How well do first-principles methods describe Na4MgSi2Se6 (C2)?

### Band gap
| source | value | notes |
|---|---|---|
| MS1 | 3.54 eV | calculated |
| HSE06 | 3.75 eV | calculated |
| B1WC | 3.78 eV | calculated |
| r2SCAN | 3.30 eV | calculated |
| LAK | 3.56 eV | calculated |
| LDA | 2.64 eV | calculated |
| optB88-vdW | 3.00 eV | calculated |
| TASK | 4.24 eV | calculated |
| PBEsol | 2.76 eV | calculated |
| r2SCANh | 3.88 eV | calculated |
| lab | 2.85 eV | UV-vis-NIR diffuse reflectance |

### Density
| source | value | notes |
|---|---|---|
| r2SCANh | 3.52 g/cm³ | calculated |
| HSE06 | 3.478 g/cm³ | calculated |
| r2SCAN | 3.5 g/cm³ | calculated |
| lab | 3.506 g/cm³ | monoclinic, from X-ray cell |